DFT results

According to PBEsol, Sn2CoMn (space group P2/m, #10) has a cell volume per atom of 17.3 Å^3/atom.
According to PBEsol, PbInSi (space group P6_3/mmc, #194) has a cell volume per atom of 23.8 Å^3/atom.
At the PBEsol level, Co6SnGeC2 (space group P4/mmm) shows a cell volume per atom of 10.5 Å^3/atom.
According to PET-OMAD-S (machine-learned potential), antiperovskite PbCa3O (space group Pm-3m, #221) (at 1 GPa) has a cell volume per atom of 21.7 Å^3/atom. In the lab, PbCa3O (Pm-3m) at ambient pressure shows a volume of 22.77 Å³/atom (diffraction).
According to PBEsol, Ga2AlN3 (space group Imm2, #44) has a cell volume per atom of 11.1 Å^3/atom.
At the PET-MAD-S 1.6 (machine-learned potential) level, ordered In0.5Al0.5P (space group P3m1, #156) shows a cell volume per atom of 23.0 Å^3/atom.
At the WC level, ordered GaP0.75As0.25 (space group Pm, #6) shows a cell volume per atom of 21.1 Å^3/atom.
At the r²SCAN level, CrOsO6 (space group P4/mbm) (+0.5% biaxial strain in the (001) plane) shows a cell volume per atom of 12.0 Å^3/atom.
At the r²SCAN level, rock-salt NaH shows a cell volume per atom of 13.8 Å^3/atom. Measurements on it find a volume of 14.53 Å³/atom (diffraction).
According to PBE, TiSiC2 (space group R3m, #160) (under uniaxial strain of +1% in the [0001] direction) has a cell volume per atom of 11.9 Å^3/atom.
According to PBEsol, carobbiite (KF) has a cell volume per atom of 18.8 Å^3/atom. In experiments on it, the volume is 19.11 Å³/atom (diffraction).
According to r²SCAN, CdZnGe4O10 (space group Amm2) has a cell volume per atom of 11.3 Å^3/atom.
At the PBEsol level, TaZn2 (space group Fd-3m) shows a cell volume per atom of 14.2 Å^3/atom.
At the r2SCAN+D3(BJ) level, Cu2SeCl2 (space group Pmmm, #47) shows a cell volume per atom of 23.0 Å^3/atom.
At the PBE level, TaLaBa2O6 (space group P4/mmm, #123) shows a cell volume per atom of 17.0 Å^3/atom.
At the PBE level, CsCl-type RhGd (at 4 GPa) shows a cell volume per atom of 20.0 Å^3/atom. Measurements on RhGd (Pm-3m) at ambient pressure find a volume of 20.27 Å³/atom (diffraction).
According to optB88-vdW, GeTe (space group F-43m, #216) has a cell volume per atom of 39.4 Å^3/atom. As measured, GeTe (Fm-3m) has a volume of 27.16 Å³/atom (diffraction).
According to PBEsol, Li2TaNbS6 (space group R3) has a cell volume per atom of 18.6 Å^3/atom.
At the Stillinger-Weber (force field) level, Zn2SeTe (space group P-4m2) (+1% biaxial strain in the (100) plane) shows a cell volume per atom of 26.0 Å^3/atom.
According to PET-MAD-S 1.6 (machine-learned potential), galena (PbS) (space group Fm-3m) has a cell volume per atom of 26.8 Å^3/atom. In experiments on it, the volume is 25.98 Å³/atom (200 K, diffraction).
According to PBE+D3(BJ), InS (space group C2/m, #12) has a cell volume per atom of 22.9 Å^3/atom. Experiment gives InS (Pnnm) a volume of 23.29 Å³/atom (diffraction).
At the PBEsol level, TaNb3N4 (space group C2) (C2 order with 44% unlike pairs) shows a cell volume per atom of 10.6 Å^3/atom.
According to PBE, Zn2Hg4Se3Te3 (space group Pm, #6) has a cell volume per atom of 31.5 Å^3/atom.
At the PET-MAD-S 1.6 (machine-learned potential) level, CaC2-I (space group I4/mmm, #139) shows a cell volume per atom of 16.2 Å^3/atom. Experiment gives CaC2 (P-1) a volume of 16.32 Å³/atom (diffraction).
According to r²SCAN, Pd4Y3 (space group R-3, #148) (at 4 GPa) has a cell volume per atom of 19.9 Å^3/atom.
At the PBEsol level, LiNbO2S (space group Cc) (+0.75% biaxial strain in the (001) plane) shows a cell volume per atom of 13.3 Å^3/atom.
At the MACE-MPA-0 (machine-learned potential) level, Ga2PbO4 (space group Cc, #9) shows a cell volume per atom of 15.9 Å^3/atom. In experiments on Ga2PbO4 (P1), the volume is 15.07 Å³/atom (diffraction).
At the PBE level, SnTiPb2O6 (space group P4/mmm, #123) (at 3 GPa) shows a cell volume per atom of 13.0 Å^3/atom.
According to PET-OMat-S (machine-learned potential), NiTi (space group P4/mmm, #123) has a cell volume per atom of 13.6 Å^3/atom. When NiTi (P21/m) is measured, the volume is 13.70 Å³/atom (diffraction).
At the SevenNet-0 (machine-learned potential) level, PtLi2C2 (space group P-3m1, #164) (under uniaxial strain of -0.5% in the [11-20] direction) shows a cell volume per atom of 14.3 Å^3/atom.
According to PBE, Si2GeO6 (space group C2) (+1.6% biaxial strain in the (010) plane) has a cell volume per atom of 14.0 Å^3/atom.
At the PBEsol level, Ni2Co3Si10 (space group Immm, #71) (biaxial ε_∥ = +2%, (001) plane) shows a cell volume per atom of 12.9 Å^3/atom.